{"formula": "La2 Ni1 Sn1", "sg": "Pnma, #62", "xc": "AM05", "calculated bandgap energy [eV]": 0.00}
{"formula": "VS2H", "sg": "R3m", "case": "on the lattice of NbS2H", "xc": "HSE06+D3(BJ)", "calculated bandgap energy [eV]": 0.96}
{"formula": "Cs4RbKSb2", "sg": "P-6m2", "xc": "HSE06 hybrid DFT", "calculated bandgap energy [eV]": 0.65}
{"formula": "Cd1 Pb1 S1 Se1", "sg": "R3m, #160", "xc": "HSE06 hybrid DFT", "calculated bandgap energy [eV]": 1.62}
{"formula": "Au2 Ge1 S4 Zn1", "sg": "Pmn2_1, #31", "xc": "HSE06 hybrid DFT", "calculated bandgap energy [eV]": 1.99}
{"formula": "S5 V2", "sg": "P2_1/m, #11", "case": "uniaxial strain ∥ [010]: +1%", "xc": "rev-vdW-DF2", "calculated bandgap energy [eV]": 0.00}
{"formula": "As7 B3 Ga4", "sg": "R3m, #160", "case": "biaxially strained by -1% in the (0001) plane", "xc": "GW (G₀W₀@r2SCAN)", "calculated bandgap energy [eV]": 1.00}
{"formula": "Cd2 Cu4 S2 Se6 Si1 Sn1", "sg": "Cm, #8", "case": "uniaxial strain ∥ [001]: +3%", "xc": "r2SCAN0", "calculated bandgap energy [eV]": 2.02}
{"formula": "HfRu2TiN2", "sg": "Pm", "xc": "DFT (PBEsol)", "calculated bandgap energy [eV]": 0.00}
{"formula": "ilmenite-type ZnSiO3", "sg": "R-3", "case": "+2% biaxial strain in the (10-10) plane, other dimensions held", "xc": "SG4", "calculated bandgap energy [eV]": 3.39}
{"formula": "In3 S4", "sg": "Fd-3m, #227", "xc": "HSE06 hybrid DFT", "calculated bandgap energy [eV]": 0.00}
{"formula": "Hf1 Ni3 Pd1 Sb4 Zr2", "sg": "Pm, #6", "xc": "HSE06 hybrid DFT", "calculated bandgap energy [eV]": 0.00}
{"formula": "CdZrSi2O7", "sg": "C2", "case": "-4.5% uniaxial strain along [100], other dimensions held", "xc": "evGW@r2SCAN", "calculated bandgap energy [eV]": 6.99}
{"formula": "Cl6 W1", "sg": "R-3, #148", "case": "+2.25% shear deformation between [1-100] and [11-20]", "xc": "DFT-LDA", "calculated bandgap energy [eV]": 1.60}
{"formula": "rutile VO2", "sg": "P42/mnm", "case": "+1.5% shear strain between [001] and [100]", "xc": "DFT-LDA", "calculated bandgap energy [eV]": 0.00, "experimental value": "unstrained VO2 (monoclinic, P21/c): band gap 0.7 eV (low-temperature semiconducting phase)"}
{"formula": "Ag2 Pd1 Se1", "sg": "Cmcm, #63", "case": "biaxially strained by -0.75% in the (001) plane", "xc": "DFT (PBEsol)", "calculated bandgap energy [eV]": 0.00}
{"formula": "Ag2 S2 Sn1 Te1", "sg": "Cmc2_1, #36", "xc": "vdW-DF-cx", "calculated bandgap energy [eV]": 0.18}
{"formula": "Co3 Ru1 Si8", "sg": "Cmmm, #65", "case": "external pressure of 8 GPa", "xc": "DFT (PBEsol)", "calculated bandgap energy [eV]": 0.00}
{"formula": "Ni3 Sb1", "sg": "P6_3/mmc, #194", "xc": "PBEsol+DMFT", "calculated bandgap energy [eV]": 0.00}
{"formula": "Ba1 In3 Mg1", "sg": "I-4m2, #119", "xc": "HSE06 hybrid DFT", "calculated bandgap energy [eV]": 0.00}
{"formula": "ordered GeS0.5Se0.5", "sg": "Pmn2_1, #31", "xc": "GW (G₀W₀@PBE)", "calculated bandgap energy [eV]": 1.31, "experimental value": "GeS0.5Se0.5 (alloy, Pnma): band gap 1.38 eV (polarised absorption and photoreflectance)"}
{"formula": "C8H4N2S2", "sg": "P2_1/c, #14", "case": "external pressure of 4.5 GPa", "xc": "rVV10", "calculated bandgap energy [eV]": 2.43}
{"formula": "Cd8 Cu1", "sg": "C2/m, #12", "xc": "MS-B86bl", "calculated bandgap energy [eV]": 0.00}
{"formula": "S2 Sn1", "case": "atomically thin sheet, ε_biax = +2% in plane", "xc": "DFT-LDA", "calculated bandgap energy [eV]": 1.55}